Computed values

With r²SCAN, we obtain for ScAsSe$_{3}$ (space group P2$_{1}$/m, no. 11) a ⟨d⟩ from the As site to its 6 NNs of 2.741 Å.
Calculations on WMn$_{3}$B$_{8}$ (space group Fmmm, no. 69) with GGA-PBEsol yield a density of electronic states g(E) within roughly 0.4 eV on either side of the Fermi level of 0.435 states/eV per atom, a spin polarisation near the Fermi level of 6.09 %, a modulus of rigidity (Hill average) of 166.8 GPa, an E$_{VRH}$ of 418.1 GPa, a highest Γ-point phonon frequency of the simulation cell of 932.9 cm-1 and a max. atomic spin moment m$_{s}$ of 2.110 μB.
Calculations on cadmium telluride (CdTe) with GGA-PBEsol yield a volume of 34.2 Å³/atom. In the lab, CdTe (F-43m) shows a volume of 34.01 Å³/atom (diffraction).
With r2SCAN+D3(BJ), we obtain for SnPd$_{5}$Se$_{2}$ (space group I4/mmm, no. 139) (+1.5% biaxial strain in the (001) plane) a perpendicular strain ε$_{⊥}$ along the (001) normal of -1.919 %.